| formula | space group | case | experiment | functional | result |
|---|---|---|---|---|---|
| VOI | Pmmn | - | - | r²SCAN+rVV10 | largest atomic moment 1.50 μB; magnetisation 0.00 T; lead of parallel spins over the best other order -14 meV per magnetic atom |
| Pb2ScOsO6 | R3 | - | - | r2SCAN | calculated band gap 1.24 eV |
| orthorhombic ZnCrRhO4 | Imma | - | - | r²SCAN+U | largest atomic moment 2.44 μB; magnetisation 0.00 T; lead of parallel spins over the best other order -10.2 meV per magnetic atom |
| rhombohedral CrVO3 | R-3 | transition: Néel | - | r²SCAN+U fit to orders | mean-field Néel temperature by the fit to orders 216 K; Curie-Weiss temperature by the fit to orders -48 K; magnon bandwidth by the fit to orders 58 meV; magnon speed by the fit to orders 7.1 km/s |
| monoclinic CuTi2MoO6 | P2_1/c | - | - | r²SCAN+U | density 5.15 g/cm³; energy above competing phases 101 meV/atom; states at Fermi level 0.07 per eV per atom |
| monoclinic Sr2MoO4 | P2_1/c | - | Sr2MoO4 (I4/mmm): band gap = 0 eV (a metal, no gap) | r²SCAN+DMFT on the frontier bands at 600 K, paramagnetic | gap of the paramagnet by DMFT on the frontier bands 2.5 eV; lasting local moment by DMFT on the frontier bands 2 μB |
| Y4TiSb5 | R-3m | - | - | r²SCAN+rVV10 | density 6.05 g/cm³; energy above competing phases 53 meV/atom; cohesive energy 4.81 eV/atom; states at Fermi level 0.19 per eV per atom |
| AgMn2AlTe4 | I-4 | - | - | r²SCAN+rVV10 | largest atomic moment 4.34 μB; magnetisation 0.00 T; lead of parallel spins over the best other order -62 meV per magnetic atom |
| orthorhombic AlB2P3 | Imm2 | - | - | AFQMC on cohesion (with the RPA's size correction) | cohesive energy by AFQMC 4.76 eV per atom; share of the cohesive energy that comes from correlation 38 % |
| ZrAsTe | Immm | no spin | - | r²SCAN+rVV10 | density 6.85 g/cm³; cohesive energy 4.89 eV/atom; states at Fermi level 0.113 per eV per atom |
| monoclinic LuMgTiH7 | C2/m | - | - | r²SCAN+rVV10 | density 4.87 g/cm³; energy above competing phases 63 meV/atom; cohesive energy 3.24 eV/atom; states at Fermi level 0.11 per eV per atom |
| orthorhombic MoPO4 | Cmcm | - | - | r²SCAN+U | volume 11.8 Å³/atom |
| KClO3 | P-4m2 | - | - | r2SCAN | electronic permittivity by r2SCAN 2.13 |
| B4C | Cmc21 | (130) surface | - | r2SCAN | surface energy 3.17 J/m2 |
| BiSc2AlTe5 | Pm | - | - | r²SCAN+rVV10 | density 5.65 g/cm³; energy above competing phases 35 meV/atom; cohesive energy 3.97 eV/atom; states at Fermi level 0.11 per eV per atom |
| rhombohedral Sc3Ti5N8 | R-3m | - | - | r2SCAN | magnetic moment 0.00 μB/atom |
| monoclinic Li5AsO | C2/m | - | - | r²SCAN+rVV10 | shear modulus 40 GPa; Young's modulus 92 GPa |
| hexagonal WRe3C4 | P-6m2 | - | - | r2SCAN | formation energy 0.13 eV/atom |
| monoclinic Sc2SbS5 | C2/m | - | - | r²SCAN+rVV10 | density 3.40 g/cm³; energy above competing phases 56 meV/atom; cohesive energy 4.75 eV/atom |
| rhombohedral TiW8Mn | R-3m | - | - | r2SCAN | largest atomic moment 3.12 μB; magnetisation 0.00 T; size of the spin polarisation at Fermi level 0.00 %; lead of parallel spins over the best other order -29 meV per magnetic atom |
| trigonal ScGaTe | P-3m1 | - | - | a learned potential, on a structure that the potential relaxed and DFT didn't | volume by a learned potential, on a structure that it relaxed and DFT didn't 24.83 Å³ per atom; formation energy by a learned potential, on a structure that it relaxed and DFT didn't -0.794 eV per atom; energy above rivals by a learned potential, on a structure that it relaxed and DFT didn't 225 meV per atom |
| orthorhombic TaOsIr | Pnma | - | - | r2SCAN | density 20.42 g/cm³; energy above competing phases 61 meV/atom; cohesive energy 8.20 eV/atom; states at Fermi level 0.63 per eV per atom |
| monoclinic LaAg5In2 | P2_1/m | - | - | r2SCAN | formation energy -0.24 eV/atom |
| tetragonal TiRuO4 | P-42_1m | - | - | r2SCAN | formation energy -2.22 eV/atom |